Computed values

formula; symmetry; theory; calculated VBM–CBM gap [eV]; experimental value
LaScZr2S6; C2/m; hybrid DFT (HSE06); 0.00; -
Mo6HfS14I4Br2Cl6; No. 12; hybrid DFT (HSE06); 2.31; -
ZrO2; P21/m; hybrid DFT (HSE06); 5.62; ZrO2 (P21/c): band gap = 5.5 eV
SnAlPd6Si; No. 174; DFT-PBEsol; 0.00; -
KAcMnWO6; Pc; hybrid DFT (HSE06); 3.27; -
AlBe2Cd2Ag2BS8; No. 81; r²SCAN+rVV10; 2.36; -
CaCu2SiSe4; I-42m; HSE06 with spin-orbit coupling; 2.38; -
Bi2Mg2Ba; No. 164; r²SCAN+rVV10; 1.06; -
TcReTe4; No. 2; vdW-DF-cx; 0.09; -
TiGe2O6; Pbcn; DD-r²SCANH with spin-orbit coupling; 4.82; -
SiO2 (silica); No. 167; hybrid DFT (HSE06); 7.59; SiO2 (phase not stated): band gap = 9.0 eV (indirect)
Ga2Se5; No. 12; hybrid DFT (HSE06); 1.74; -
Ag6BiSbS8; P-42m; hybrid DFT (HSE06); 0.26; -
Zr2Re7N14; Amm2; DFT (r2SCAN); 0.00; -
half-Heusler SnAuY; -; DFT (r2SCAN); 0.11; -
Ge2TeI2; No. 166; an optimally tuned hybrid with spin-orbit coupling; 1.26; -